DFT results

Task: estimate the WC result for trigonal Ni3Pt2Ge2Si3 (P3m1, trigonal).
Answer: calculated bandgap 0.0 eV

Task: estimate the HSE result for a sheet of PbCl2 (+1% uniaxial strain along a shortest lattice vector).
Answer: calculated bandgap 4.0 eV

Task: estimate the GGA-PBEsol result for a 2D form of InYSe2Cl2 (keeping the YInTe2Cl2 lattice).
Answer: calculated bandgap 2.2 eV

Q: What does AM05 give for Mn2Co2N (P4/mmm) (+1% biaxial strain in the (110) plane)?
A: The calculated bandgap is 0.0 eV.

Task: estimate the mBJ result for chalcopyrite CuInS2 (I-42d).
Answer: calculated bandgap 0.5 eV
In the lab, it shows a band gap of 1.53 eV (chalcopyrite, single crystal, 300 K, spectroscopic ellipsometry).

Task: estimate the HSE06@PBE result for triclinic SnGeSi2O8 (P1, triclinic).
Answer: calculated bandgap 4.8 eV

Q: What does HSE give for a 2D form of BiSbI6 (under an in-plane biaxial strain of +0.8%)?
A: The calculated bandgap is 2.9 eV.

Q: What does GW (G0W0 from PBE) give for monoclinic AlGaInP3 (Cm, monoclinic) (under 2 GPa pressure)?
A: The calculated bandgap is 2.2 eV.

Task: estimate the GGA-PBEsol result for tetragonal perovskite barium titanium oxide.
Answer: calculated bandgap 1.8 eV
Experiment gives it a band gap of 3.3 eV.

Q: What does GFN1-xTB (tight binding) give for trigonal SiGe (P-3m1, trigonal) (-4.5% strain along the [0001] axis, no transverse cell relaxation)?
A: The calculated bandgap is 0.2 eV.
Measurements on Si0.5Ge0.5 (alloy, amorphous) find an optical gap of 1.43 eV (film, hydrogenated a-Si,Ge:H, about 50 at.% Ge, magnetron sputtered, Tauc plot).

Q: What does LDA give for YSi2 (P6/mmm) (+3% biaxial strain in the (0001) plane)?
A: The calculated bandgap is 0.0 eV.
Experiment gives unstrained YSi2 (phase not stated) a band gap of 0 eV (metallic, no gap).

Q: What does revTPSS give for α′-InAg3 (Pm-3m, cubic)?
A: The calculated bandgap is 0.0 eV.

Task: estimate the HSE06@PBE result for SnC (P63mc).
Answer: calculated bandgap 1.7 eV

Q: What does PBE0 give for rhombohedral Ge2TeSe (R3m, rhombohedral)?
A: The calculated bandgap is 1.1 eV.

Task: estimate the PBE+D3(BJ) result for orthorhombic MgNaHBr2 (Pmmm, orthorhombic) (under 1.5 GPa pressure).
Answer: calculated bandgap 3.8 eV

Q: What does RPBE give for potassium magnesium trifluoride fluoroperovskite ((110) plane strained biaxially by +1%, remaining dimensions unchanged)?
A: The calculated bandgap is 6.8 eV.

Task: estimate the GGA-PBE result for tetragonal niobia (I4/mmm, tetragonal).
Answer: calculated bandgap 1.0 eV
Experimentally, Nb2O5 (phase not stated) has a band gap of 3.49 eV (approximate).

Task: estimate the GGA-PBE result for orthorhombic NiCoTi2Ge2 (Pmn21, orthorhombic) (ε_biax = +2.4% in the (001) plane).
Answer: calculated bandgap 0.0 eV

Task: estimate the GGA-PBE result for a 2D form of germanium monoselenide.
Answer: calculated bandgap 0.9 eV

Task: estimate the HSE result for tetragonal AlSc4N5 (I4/mmm, tetragonal) (under 5 GPa pressure).
Answer: calculated bandgap 1.0 eV

Task: estimate the TPSS result for Sn3SiC2 (P3m1).
Answer: calculated bandgap 0.0 eV

Q: What does r²SCAN give for orthorhombic hafnium dioxide (Pbcn, orthorhombic) (under 6 GPa pressure)?
A: The calculated bandgap is 5.4 eV.
When HfO2 (phase not stated) at ambient pressure is measured, the band gap is 5.68 eV (approximate value).

Task: estimate the HSE06@PBE result for 2H-WS2 (P63/mmc) (-1.5% biaxial strain in the (0001) plane).
Answer: calculated bandgap 1.5 eV
Experimentally, unstrained WS2 (2H, P63/mmc) has a band gap of 1.35 eV (single crystal, 300 K, indirect, optical absorption).

Task: estimate the HSE result for rhombohedral TiFe2CaO6 (R3, rhombohedral).
Answer: calculated bandgap 3.3 eV